Task: estimate the PBEsol+D3 result for CsNa2As in Fm-3m, #225.
Answer: lowest optical phonon at the zone centre (negative if imaginary) 60.53 cm⁻¹

Task: estimate the WC result for antiperovskite Ba3SnO in Pm-3m (-1.5% uniaxial strain along [001]).
Answer: lowest optical phonon at the zone centre (negative if imaginary) 42.17 cm⁻¹

Task: estimate the r2SCAN meta-GGA result for Co2CuAl in P4/mmm (remark: doubtful).
Answer: lowest optical phonon at the zone centre (negative if imaginary) 64.20 cm⁻¹

Q: What does DFT (PBEsol) give for Rb5AuO2Se in P4/mmm?
A: The lowest optical phonon at the zone centre (negative if imaginary) is 36.31 cm⁻¹.

Q: What does PET-MAD-S 1.6 (machine-learned potential) give for Zr4RuAlC2 in P-6m2, #187?
A: The lowest optical phonon at the zone centre (negative if imaginary) is 59.31 cm⁻¹.

Q: What does SevenNet-l3i5 (machine-learned potential) give for La2YAu3O6 in C2/m, #12?
A: The lowest optical phonon at the zone centre (negative if imaginary) is 46.28 cm⁻¹.

Task: estimate the SevenNet-0 (machine-learned potential) result for Nd3Pt2In3 in P-62m, #189.
Answer: lowest optical phonon at the zone centre (negative if imaginary) 56.06 cm⁻¹

In the lab, unstrained LiIO3 (P63) shows an electronic permittivity of 3.06 (along c, measured optical dielectric tensor). In the lab, unstrained LiIO3 (hexagonal, P63) shows a refractive index of 1.883 (at 633 nm). In the lab, unstrained LiIO3 (α, P63) shows a size of the birefringence of 0.1406 (single crystal, at 1060 nm).
Q: What does DFT (PBEsol) give for LiIO3 in P6_3, #173 (uniaxial strain ε = +2% along [0001])?
A: The lowest optical phonon at the zone centre (negative if imaginary) is 105.5 cm⁻¹, the mean electronic relative permittivity is 3.995, the long-wavelength refractive index (mean over directions) is 1.999 and the birefringence (extraordinary less ordinary index) is -0.126.

Q: What does PET-OMat-S (machine-learned potential) give for Cu2FeAlO4 in P-3m1, #164?
A: The lowest optical phonon at the zone centre (negative if imaginary) is 60.33 cm⁻¹.

Q: What does DFT (PBEsol) give for SrVFeP2 in I-4m2, #119?
A: The lowest optical phonon at the zone centre (negative if imaginary) is 117.5 cm⁻¹.

Task: estimate the EAM (force field) result for AgCu2Al in Pm, #6.
Answer: lowest optical phonon at the zone centre (negative if imaginary) 54.36 cm⁻¹

Q: What does DFT (PBEsol) give for Ga4TeSe5 in C2, #5?
A: The lowest optical phonon at the zone centre (negative if imaginary) is 42.60 cm⁻¹, the reflectance at 589 nm is 49.64 %, the refractive index at 589 nm is 4.627, the extinction coefficient at 589 nm is 2.256, the refractive index at 193 nm is 1.445 and the extinction coefficient at 193 nm is 2.481.